First-principles data

R8 elemental tin in R-3, no. 148 by PET-OMAD-S (machine-learned potential) → C44 20.04 GPa, polycrystalline Poisson's ratio ν (Hill average) 0.284, Vickers hardness (empirical model) 2.996 GPa, polycrystalline longitudinal elastic wave velocity v_l 3.194 km/s, polycrystalline transverse sound velocity 1.753 km/s, Θ_D (elastic) 186.2 K; vs observed: Sn (I41/amd): Vickers hardness 5 kgf/mm², or 0.049 GPa (typical value), transverse speed of sound 1.67 km/s (298 K), Debye temperature 200 K (compiled low-temperature limit); Sn (beta (white tin), I41/amd): Poisson's ratio 0.33; Sn (phase not stated): longitudinal speed of sound 3.32 km/s (plate (bulk) velocity)
hexagonal TiCu in P-6m2, no. 187 by revTPSS → density of states N(E) averaged over approximately E_F ± 0.2 eV 1.059 states/eV per atom, average Fermi velocity 2.966 10⁵ m/s
zircon-type terbium orthovanadate by PBE+U → volume per atom 13.9 Å³ per atom; vs observed: volume 13.44 Å³/atom (diffraction)
hexagonal CeGa2 in P6/mmm, no. 191 by PBEsol (remark: doubtful) → density of states at the Fermi level 2.034 states/eV per atom, average Fermi velocity 0.973 10⁵ m/s
tetragonal KGaSe2 in I-42d, no. 122 by PBEsol → minimum optical phonon frequency ω_min at the Γ point (imaginary modes negative) 44.80 cm-1, average ε_∞ 5.551, long-wavelength refractive index n_∞ averaged over polarisation directions 2.356
beta-trisilicon tetranitride, +2% biaxial strain in the (10-10) plane, other dimensions held by PBEsol → average nearest-neighbour interatomic distance 1.755 Å, shortest N nearest-neighbour distance 1.749 Å, longest N–X distance (X = first-shell neighbor) 1.769 Å
rhombohedral lithium aluminium oxide (LiAlO2) in R-3m, no. 166 by PBEsol → theoretical E_g^dir 3.845 eV
LiFeNbO4 in Imma by PBE → volume per atom 11.5 Å³ per atom
tetragonal TaNi in P4/nmm, no. 129, at 7.5 GPa by PBEsol → length of lattice vector a 3.095 Å, unit-cell parameter c 5.699 Å, ρ_calc 14.58 g/cm^3, average nearest-neighbour interatomic distance 2.540 Å, average distance from the Ta site to its 14 nearest neighbors 2.830 Å
hexagonal LaZn5 in P6/mmm, no. 191, -0.8% biaxial strain in the (0001) plane by PBEsol → volume per atom 17.2 Å³ per atom; vs observed: unstrained LaZn5 (P6/mmm): volume 18.36 Å³/atom (296 K, diffraction)
cubic AgSn2 in Fm-3m, no. 225 by PBEsol (remark: doubtful) → average Fermi velocity 10.50 10⁵ m/s
hexagonal Ta2ZrN3 in P-6m2, no. 187 by PBEsol → volume per atom 11.1 Å³ per atom
AuCu3-type LaBi3 by PBEsol (remark: doubtful) → average Fermi velocity 8.164 10⁵ m/s
tetragonal KNaTa2S6 in P4/mmm, no. 123 by PBEsol → ρ_calc 4.642 g/cm^3, average nearest-neighbour interatomic distance 2.593 Å, length of lattice vector a 4.795 Å, unit-cell parameter c 9.588 Å, average distance from the S site to its 2 nearest neighbors 2.398 Å
monoclinic La2Y2N3F3 in Pm, no. 6, -1.6% uniaxial strain along [001] by SevenNet-0 (machine-learned potential) → E_strain 1.073 meV atom⁻¹, applied uniaxial stress (σ > 0 for tension) -1.237 GPa
tetragonal TlPbI2Br in P4/mmm, no. 123, at 1.5 GPa by PBE0@PBE → theoretical E_g^dir 2.065 eV
cubic Cu6FeGeS8 in F-43m, no. 216, at 10 GPa by LDA → magnetic moment per atom 0.04 Bohr magnetons per atom
anti-litharge copper monoiodide, -2% uniaxial strain along [110] by LDA → E_strain 0.319 meV atom⁻¹, applied uniaxial stress (σ > 0 for tension) -0.251 GPa
hexagonal YGa3N4 in P-6m2, no. 187 by MACE-MPA-0 (machine-learned potential) → heat of formation -0.49 eV atom⁻¹
TaSSe, 2D sheet, on the lattice of MoSSe by r2SCAN (remark: doubtful) → electron work function 5.48 eV
trigonal ordered In0.25Ga0.75Se in P3m1, no. 156 by LDA → effective mass of electrons 0.07 m0
tetragonal CdGeO2 in P4mm, no. 99 by rev-vdW-DF2 → theoretical energy band gap 0.76 eV
cubic gold (Au) in Im-3m, no. 229 by revTPSS → average Fermi velocity 14.17 10⁵ m/s, C11 166.7 GPa, C12 175.3 GPa, C44 80.04 GPa
C in R-3m, started as R-3m (form 2) by LDA → volume per atom 8.9 Å³ per atom; vs observed: C (Fd-3m): volume 5.67 Å³/atom (313 K, diffraction)